Computed values

When Cu₂SiTeSe₂ (Cc, #9) is calculated with the study of doping limits (r2SCAN+rVV10, against HSE06's band edges), the p-type doping limit above the valence-band top is -0.70 eV and the n-type doping limit below the conduction-band bottom is 1.08 eV.

We ran r2SCAN on CrB-type nickel monoboride (111) (remark: on (111), C next to B, H to B and Ni) and found that its barrier to splitting gaseous CH4 in r2SCAN is 1.26 eV, its barrier to splitting adsorbed CH4 in r2SCAN is 1.32 eV, its transition-state energy for splitting CH4 in r2SCAN is 1.26 eV and its energy of CH4's fragments side by side in r2SCAN is 0.13 eV.

When SrCa₂Cd₂As₂Se₂ (R3̄m, #166) is calculated with r2SCAN, the density is 4.94 g/cm³, the energy above competing phases is 19 meV/atom and the cohesive energy is 3.55 eV/atom.

When La₃InS₆ (P2₁2₁2, #18) is calculated with r2SCAN, the volume is 24.4 Å³ per atom. Measurements on it find a volume of 24.05 Å³/atom (diffraction).

We ran r2SCAN on CaY3BiSi3O13 (P-3) and found that its bulk modulus is 135 GPa.

When Mg₂Ti₃Pt₂₃ (117) (P4mm, #99) is calculated with RPBE, the adsorption energy of H by RPBE is -0.51 eV, the adsorption energy of OH by RPBE is -0.61 eV and the adsorption energy of H less that of OH by RPBE is 0.10 eV.

We ran r2SCAN on TiTaCN (P6₃mc, #186) and found that its density is 10.28 g/cm³, its energy above competing phases is 38 meV/atom, its cohesive energy is 7.54 eV/atom and its states at Fermi level is 0.12 per eV per atom.

When Mo₃N₄ (0001) (R3̄m, #166) is calculated with r2SCAN, the surface energy is 1.62 J/m².

When CoNi₂Cu₄ (R3̄m, #166) is calculated with r2SCAN (remark: the magnetic order is undecided), the largest atomic moment is 2.02 μB, the magnetisation is 0.50 T, the size of the spin polarisation at Fermi level is 54 % and the lead of parallel spins over the best other order is 1 meV per magnetic atom.

We ran r2SCAN, against HSE06's band edges on interstitial Ni in ScAlO3 perovskite (Pnma) and found that its defect's donor level, below the conduction-band bottom is 2.43 eV and its defect's deepest level, from the nearer band edge is 2.59 eV.

We ran r2SCAN+rVV10 on K₆Bi₂O (Amm2, #38) and found that its volume is 34.0 Å³ per atom.

We ran r2SCAN+rVV10 on La₅Se₄S₄ (I4̄, #82) (remark: the magnetic order is undecided) and found that its net moment is 0.08 μB per atom.